DFT results

With LDA, we obtain for ordered Sn0.125Ge0.25Si0.625 in Amm2, #38 a cell volume per atom of 22 Å³/atom.
With rev-vdW-DF2, we obtain for the (110) surface of alpha-SnS in Pnma (3.8 Å film) an E_vac − E_VBM of 5.4 eV. Measurements on SnS (Pnma) find an ionisation energy of 4.71 eV (single crystal, 300 K, XPS).
Calculations on ordered Mg0.5Zn0.5O in P4/mmm, #123 with vdW-DF-cx yield a maximum phonon frequency at Γ (simulation cell) of 493.2 cm⁻¹ and an energy relative to the composition-weighted average of MgO and ZnO in their Fm-3m forms of -12.20 meV/atom.
Calculations on the point defect Co_Si× (next to 7 Co, 5 Ge and 1 Si) in ordered CoGe0.5Si0.5 in P2_1, #4 (32-atom simulation cell) with PBEsol yield a mean outward NN displacement Δr around the defect of 0.002 angstrom and a max. displacement of host atoms of 0.192 angstrom.
Calculations on a thin (100)-oriented layer of AgCu2Sn (ca. 9 Å thick, in the ordered crystal's own setting, outermost Sn sites occupied by Al) with PBE yield a calculated band gap Eg of 0.0 eV.
With LDA, we obtain for the (100) surface of InGaSeTe in C2 (4.2 Å film) (remark: doubtful: it includes the strain energy of another functional's geometry) a surface energy of 0.3 J m-2.
Calculations on manganese in Fm-3m, #225 with RPBE (remark: doubtful) yield a DOS within ~0.2 eV of EF of 1.491 states/eV per atom and an average band velocity magnitude at EF of 3.958 10⁵ m/s.
Calculations on ZrMo2N3 in Cmc2_1, #36 with BLYP yield a DOS within ~0.4 eV of EF of 0.317 states/eV per atom.
With PBE+D3, we obtain for the (11-20) surface of AgAuIn2O4 in P-6m2 (8.2 Å film) a work function of 4.5 eV.
Calculations on the (001) surface of diamond-cubic Ge in Fd-3m (7.1 Å film, hydrogen-capped) with LDA yield a surface energy referenced to the bulk and molecular H2 of 0.264 J m-2.
With SevenNet-l3i5 (machine-learned potential), we obtain for a MoCrAl(110) slab in I4mm, #107 (thickness t = 8.7 Å) a surface energy of 1.9 J m-2.
With r²SCAN, we obtain for the point defect C_i× in gold (27 atoms per supercell, pure elements as reference) (remark: doubtful: it includes the strain energy of another functional's geometry) an E_form of 4.9 eV.
With PBEsol, we obtain for cinnabar mercury telluride a calculated band gap Eg of 0.3 eV. Measurements on HgTe (F-43m) find a band gap of 0 eV (a semimetal, at an unstated temperature).
With PBE, we obtain for a thin (010)-oriented layer of platinum silicide (thickness ≈ 7 Å, Pd substituted for the outermost Pt) a DOS within ~0.2 eV of EF of 0.393 states/eV per atom.
With PBE, we obtain for the point defect Se_N (site 4 of 6) in HfZr4TiN6 in Cm, #8 (5.56% Se doping) a DOS within ~0.4 eV of EF of 0.325 states/eV per atom.
With PBEsol+U, we obtain for the (001) surface of rutile MnF2 in P42/mnm (9.9 Å film) (remark: not the ground state) a largest local spin magnetic moment μ_spin of 4.765 μB.
Calculations on the (100) surface of InBi in P4/nmm (9.9 Å film) with PBE yield a surface energy of 0.4 J m-2.
Calculations on the (11-20) surface of Y2C electride in R-3m (9.0 Å film) with r²SCAN yield a DOS within ~0.2 eV of EF of 0.926 states/eV per atom.
Calculations on the point defect Bi_Te (site 3 of 3) in MoTaSTe3 in P3m1, #156 (16.7% Bi doping) with LDA (remark: doubtful) yield a DOS within ~0.4 eV of EF of 0.622 states/eV per atom.
With PBE, we obtain for the point defect As_Te (site 2 of 2) in Ga2OSTe in Imm2, #44 (1/6 substitution) a total magnetization of the cell of 1 μB and a largest local spin magnetic moment μ_spin of 0.286 μB.
Calculations on the point defect Sn_Bi (site 3 of 3) in tsumoite (bismuth monotelluride) (1/18 substitution) with PBE+D3(BJ) yield a cell length a of 4.403 angstrom, a c lattice constant of 23.85 angstrom, a ⟨d⟩ from the doped site to its 3 NNs of 2.992 angstrom and a relative change in volume per atom of -0.461 %.
Calculations on the (11-20) surface of AlGaAs2 in P3m1 (16.0 Å film) with HSE06@PBE yield a calculated minimum vertical band gap of 1.877 eV.
With PBE+D3, we obtain for the (111) surface of Ag in Fm-3m (14.0 Å film) a DOS within ~0.2 eV of EF of 0.274 states/eV per atom.
With r2SCAN+D3(BJ)-ATM, we obtain for the (11-20) surface of Ga2AlP2As in P3m1 (3.9 Å film) a calculated band gap Eg of 2.2 eV.
Calculations on the point defect Sn_Pb× in Pb2TiSnO6 in Amm2, #38 (30 atoms per supercell, pure elements as reference) with PBE yield an E_form of 0.1 eV.
With r²SCAN, we obtain for the point defect V_Al× (site 1 of 3) in ordered Ga0.5Al0.5N in P3m1, #156 (48 atoms per supercell, pure elements as reference) an E_form of 9.1 eV.
With r²SCAN, we obtain for Ti6AlSiC4 in P-6m2, #187 a cell length a of 3.069 angstrom and a c lattice constant of 18.14 angstrom.
With PBE, we obtain for calcium orthostannate in Pbam, #55 an isotropic shear modulus μ (Hill approximation) of 62.41 GPa, a Hill-averaged Young's modulus of 158.9 GPa, a Poisson's ratio from the Hill-averaged bulk and shear moduli of 0.273, a polycrystalline longitudinal sound velocity of 6.563 km/s, a transverse sound velocity vt of the polycrystalline aggregate of 3.666 km/s and a Debye characteristic temperature from elastic data of 511.2 K.
Calculations on ordered In0.75Ga0.25P0.5Sb0.5 in Fmm2, #42 with PBE+D3(BJ) yield a cell volume per atom of 29 Å³/atom.
With HSE06@PBE, we obtain for N-phase sodium niobate a calculated band gap Eg of 4.7 eV. Experiment gives NaNbO3 (Pbcm) a band gap of 3.26 eV.
Calculations on the point defect Mn_i× in pyrochlore In2Mn2O7 (44-atom simulation cell) with PBE (remark: doubtful) yield a largest local spin magnetic moment μ_spin of 3.039 μB.
Calculations on V substituting for Ti in ZrTiO4 in C2/m (1 in 6) with HSE03 yield a calculated energy gap between occupied and unoccupied states of 3.187 eV, a total magnetization of the cell of 1 μB and a largest local spin magnetic moment μ_spin of 0.722 μB.